At the HSE06 level, tetragonal CaMg₂H₆ (P4/mmm, #123) ((110)-plane biaxial strain: +2.4%) shows a calculated band gap of 3.47 eV.
According to HISS, orthorhombic copper(I) dicyanamide (CuC₂N₃) (Cmcm, #63) has a calculated band gap of 4.40 eV.
According to HSE06, cubic W₂VMo (Fm-3m, #225) (constrained to the Nb₂VMo lattice) has a calculated band gap of 0.00 eV.
According to SCAN, L12 TaCo₃ ((001)-plane biaxial strain: -0.75%) has a calculated band gap of 0.00 eV.
According to AM05, rhombohedral Mg₂ScTaO₆ (R3, #146) ((0001)-plane biaxial strain: +1.5%) has a calculated band gap of 4.37 eV.
At the r2SCAN level, cubic Rb₂PdH₆ (Fm-3m, #225) ([110] axis strained uniaxially by -1.6%) shows a calculated band gap of 3.79 eV.
At the AM05 level, zinc-blende MgSe (F-43m) shows a calculated band gap of 2.65 eV. Experiment gives MgSe (F-43m) a band gap of 4.0 eV (zincblende).
According to r2SCAN, orthorhombic Sr₂AuGe (Amm2, #38) (constrained to the Sr₂IrGe lattice) has a calculated band gap of 0.00 eV.
At the HSE06 level, orthorhombic SrNa₂SiTe₄ (I222, #23) (constrained to the SrAg₂SiTe₄ lattice) shows a calculated band gap of 1.61 eV.
According to HSE06, tetragonal Cd₅OTe₄ (I-4m2, #119) has a calculated band gap of 1.17 eV.
At the vdW-DF level, hexagonal Ba₂Zn₂SiPb (P-6m2, #187) shows a calculated band gap of 0.00 eV.
According to DD-r2SCANH, tetragonal KCl₂F (P4/mmm, #123) has a calculated band gap of 5.64 eV.
At the HSE06+D3(BJ) level, rhombohedral magnesium thioaluminate (MgAl₂S₄) (R-3m, #166) shows a calculated band gap of 2.95 eV. In experiments on MgAl2S4 (Pnma), the optical gap is 4.33 eV (at 13 K, by optical absorption, on a single crystal).
At the HSE06 level, orthorhombic Y₂Cu₂Zn (Immm, #71) (constrained to the Y₂Pt₂Zn lattice) shows a calculated band gap of 0.00 eV.
According to HSE06, CoGa2Se4 (I-42m) (-0.75% biaxial strain in the (001) plane) has a calculated band gap of 2.35 eV.
According to AM05, triclinic Ba₂Sr₂Ti₂Te₃Se₅ (P1, #1) has a calculated band gap of 1.62 eV.
At the HSE12+SOC level, cubic Sr₂TiAlO₆ (Fm-3m, #225) (constrained to the Sr₂ZrAlO₆ lattice) shows a calculated band gap of 0.00 eV.
At the SCAN level, rhombohedral ordered ScSe₀.₅S₀.₅ (R-3m, #166) shows a calculated band gap of 0.00 eV.
According to LDA, YScAl2N4 (P4mm) (remark: doubtful: the gap is so narrow that the bands may be crossed or inverted) has a calculated band gap of 0.10 eV.
According to WC, tetragonal hafnium orthosilicate (HfSiO₄) (I4₁/amd, #141) has a calculated band gap of 5.27 eV. In the lab, HfSiO4 (amorphous) shows a band gap of 6.0 eV.
According to PBEsol, hexagonal YScCO (P6₃mc, #186) has a calculated band gap of 1.24 eV.
At the LDA level, antifluorite dimagnesium germanide (Fm-3m, #225) (remark: doubtful: the gap is so narrow that the bands may be crossed or inverted) shows a calculated band gap of 0.14 eV. Experiment gives Mg2Ge (Fm-3m) a band gap of 0.54 eV (antifluorite, 298 K).
According to PBEsol+D3, tetragonal Li₂Be₂PSb (P4mm, #99) has a calculated band gap of 0.84 eV.
At the GW (G₀W₀@HSE06) level, Sr2OTe (P4/nmm) (on the lattice of Ba2OTe) shows a calculated band gap of 3.60 eV.